Computed values

Ti₂MgSrO₆ in #225; rigid-ion Morse (force field); longitudinal speed of sound in a polycrystal 8.360 km/s; transverse speed of sound in a polycrystal 4.793 km/s; elastic Debye temperature 700.2 K
Cr₄CaCoO₈ in #216; PET-OMat-S (machine-learned potential) (remark: not the ground state); longitudinal speed of sound in a polycrystal 7.177 km/s; transverse speed of sound in a polycrystal 3.516 km/s; elastic Debye temperature 519.2 K
fluorite-type CuAl₂; PET-OMat-S (machine-learned potential); longitudinal speed of sound in a polycrystal 6.109 km/s; transverse speed of sound in a polycrystal 3.228 km/s; elastic Debye temperature 426.2 K [measured: CuAl2 (I4/mcm): Debye temperature 402 K (single crystal, from elastic constants, pulse-echo-overlap elastic constants at 4.2 K)]
MgSrGe in #216; SevenNet-l3i5 (machine-learned potential); longitudinal speed of sound in a polycrystal 4.110 km/s; transverse speed of sound in a polycrystal 2.048 km/s; elastic Debye temperature 221.6 K
rocksalt InP in #225; DFT-PBE; longitudinal speed of sound in a polycrystal 4.617 km/s; transverse speed of sound in a polycrystal 2.491 km/s; elastic Debye temperature 298.9 K [measured: InP (F-43m): longitudinal speed of sound 4.99 km/s, transverse speed of sound 3.1 km/s; InP (zincblende, F-43m): Debye temperature 321 K (0 K)]
RuGe in #221; DFT-r2SCAN; longitudinal speed of sound in a polycrystal 5.723 km/s; transverse speed of sound in a polycrystal 2.739 km/s; elastic Debye temperature 383.7 K
Eu₃BaO₄ in #221; MACE-MPA-0 (machine-learned potential); longitudinal speed of sound in a polycrystal 4.399 km/s; transverse speed of sound in a polycrystal 2.615 km/s; elastic Debye temperature 328.4 K
BaSe in #225, same cell size and shape as BaS; PET-OMat-S+D3(BJ) (machine-learned potential); longitudinal speed of sound in a polycrystal 4.059 km/s; transverse speed of sound in a polycrystal 2.129 km/s; elastic Debye temperature 221.9 K
β-AlNi; CHGNet 0.3.0 (machine-learned potential); longitudinal speed of sound in a polycrystal 5.655 km/s; transverse speed of sound in a polycrystal 1.951 km/s; elastic Debye temperature 288.3 K
TaBaO₃ in #221; SevenNet-l3i5 (machine-learned potential); longitudinal speed of sound in a polycrystal 5.763 km/s; transverse speed of sound in a polycrystal 3.001 km/s; elastic Debye temperature 413.9 K
ZrN in #225, same cell size and shape as TiN; PET-OMat-S (machine-learned potential); longitudinal speed of sound in a polycrystal 9.747 km/s; transverse speed of sound in a polycrystal 4.309 km/s; elastic Debye temperature 680.8 K [measured: unstrained ZrN (B1, Fm-3m): Debye temperature 515 K (calorimetric, computed per mole of metal atoms only, low-temperature specific heat)]
CoMnRuSi in #216; MACE-MPA-0 (machine-learned potential); longitudinal speed of sound in a polycrystal 6.492 km/s; transverse speed of sound in a polycrystal 3.538 km/s; elastic Debye temperature 510.3 K
wurtzite GaAs in #186; DFT-PBEsol; longitudinal speed of sound in a polycrystal 4.890 km/s; transverse speed of sound in a polycrystal 2.841 km/s; elastic Debye temperature 331.6 K [measured: GaAs (F-43m): longitudinal speed of sound 5.12 km/s, transverse speed of sound 3.35 km/s (300 K); GaAs (zincblende, F-43m): Debye temperature 355 K]
Zr3Al in Pm-3n; PET-OMAD-S (machine-learned potential); longitudinal speed of sound in a polycrystal 4.875 km/s; transverse speed of sound in a polycrystal 2.520 km/s; elastic Debye temperature 306.6 K
antifluorite Mg₂Ge, same cell size and shape as Mg₂Si; PET-OMAD-S (machine-learned potential); longitudinal speed of sound in a polycrystal 5.700 km/s; transverse speed of sound in a polycrystal 3.447 km/s; elastic Debye temperature 410.7 K [measured: unstrained Mg2Ge (Fm-3m): Debye temperature 488 K (calorimetric, specific heat)]
KPb2 in Fd-3m; DFT-PBEsol; longitudinal speed of sound in a polycrystal 2.161 km/s; transverse speed of sound in a polycrystal 0.953 km/s; elastic Debye temperature 97.79 K
MoSTe in #216; PET-OMat-S (machine-learned potential); longitudinal speed of sound in a polycrystal 3.791 km/s; transverse speed of sound in a polycrystal 1.766 km/s; elastic Debye temperature 209.2 K
Sn₃As₄ in #215; PET-OMat-S (machine-learned potential); longitudinal speed of sound in a polycrystal 3.739 km/s; transverse speed of sound in a polycrystal 2.291 km/s; elastic Debye temperature 244.8 K
LaB₆ in #221; MACE-MPA-0 (machine-learned potential); longitudinal speed of sound in a polycrystal 8.569 km/s; transverse speed of sound in a polycrystal 4.738 km/s; elastic Debye temperature 719.9 K [measured: Debye temperature 491 K (single crystal, overall value for both sublattices, single-crystal X-ray diffraction)]
cubic Ag2O in Pn-3m; MACE-MPA-0 (machine-learned potential); longitudinal speed of sound in a polycrystal 3.098 km/s; transverse speed of sound in a polycrystal 0.718 km/s; elastic Debye temperature 91.75 K [measured: Debye temperature 90 K]
NaCl-type LaN; PET-MAD-S 1.6 (machine-learned potential); longitudinal speed of sound in a polycrystal 5.795 km/s; transverse speed of sound in a polycrystal 3.283 km/s; elastic Debye temperature 415.3 K [measured: Debye temperature 300 K (B1, calorimetric, computed per mole of metal atoms, not per mole of all atoms, low-temperature specific heat)]
2H-SiGe; GFN1-xTB (tight binding); longitudinal speed of sound in a polycrystal 5.907 km/s; transverse speed of sound in a polycrystal 3.235 km/s; elastic Debye temperature 376.7 K
cubic GeS in #225; DFT (LDA); longitudinal speed of sound in a polycrystal 5.701 km/s; transverse speed of sound in a polycrystal 3.465 km/s; elastic Debye temperature 431.1 K
Co₇Ta₄Ge₆ in #229; MACE-MPA-0 (machine-learned potential); longitudinal speed of sound in a polycrystal 5.417 km/s; transverse speed of sound in a polycrystal 2.978 km/s; elastic Debye temperature 415.5 K